Computed values

With rev-vdW-DF2, we obtain for GeF2 [#19] (-4.5% biaxial strain in the (100) plane, other dimensions held) an energy relative to the unstrained cell of 12.49 meV/atom and a mean in-plane stress, positive in tension of -3.161 GPa. Calculations on Mg4CdZnO6 [#164] with DFT-PBE yield a volume of 10.6 Å³/atom. With DFT-PBE, we obtain for ordered Hf0.5Zr0.5B [#123] a formation energy of -0.40 eV/atom. With DFT-PBEsol, we obtain for Bi2Sb2P3Br3 [#8] a mean distance from the Br site to its first shell of neighbours of 2.818 Å. Calculations on RuBi2FeO6 [R3] with DFT-PBE yield a magnetic moment of 0.38 μB/atom. With optB86b-vdW, we obtain for Hf5NbCN5 [#156] (at 4 GPa) a density of states within about 0.4 eV of the Fermi level of 0.299 states/eV per atom. With DFT-PBE, we obtain for a sheet of HfZrSnS6 an electron affinity of 5.87 eV. Calculations on SnCaHf2O6 [#38] with DFT-PBE yield a hole mass (harmonic mean over directions) of 1.560 m_e. Calculations on Pd3Ni3Sn2 [Pmm2] with SevenNet-l3i5 (machine-learned potential) yield a shear modulus (Hill average) of 33.69 GPa, a Young's modulus (Hill average) of 94.25 GPa, a Poisson's ratio (Hill average) of 0.399, a longitudinal speed of sound in a polycrystal of 4.447 km/s, a transverse speed of sound in a polycrystal of 1.825 km/s and an elastic Debye temperature of 249.2 K. Calculations on RuVO4 [#14] (on the lattice of RuNbO4) with DFT-PBE yield a density of states within about 0.4 eV of the Fermi level of 0.841 states/eV per atom, a spin polarisation near the Fermi level of 9.55 % and a largest spin moment on one atom of 0.930 μB. With DFT-PBE, we obtain for Rb2Sn2Cl3I3 [#47] (at 0.5 GPa) a longest distance from Rb to its first shell of neighbours of 4.942 Å and a change in volume of -2.558 %. Calculations on Sc2SSe2 [#187] with DFT-PBE yield a density of 3.655 g/cm³, a mean distance to the nearest neighbour of 2.625 Å, a lattice constant a of 4.121 Å, a lattice constant c of 8.645 Å and a mean distance from the Sc site to its first shell of neighbours of 2.691 Å. Calculations on TaVO5 [#11] with AM05 yield a calculated smallest direct gap of 1.686 eV. When Mg0.5Zn0.5O (alloy, P63mc) is measured, the band gap is 4.5 eV (film). With DFT-HSE06, we obtain for ordered Mg0.5Zn0.5O [#156] (+3% biaxial strain in the (0001) plane) a calculated band gap of 3.37 eV. With DFT (LDA), we obtain for InAl2BAs4 [#156] a volume of 21.3 Å³/atom. Calculations on Ti2V2Si3Ge [#6] with DFT-r2SCAN yield a lattice constant a of 4.907 Å, a lattice constant b of 3.641 Å, a lattice constant c of 6.358 Å, a density of 5.184 g/cm³, a mean distance to the nearest neighbour of 2.459 Å and a β of the conventional cell of 91.42 °.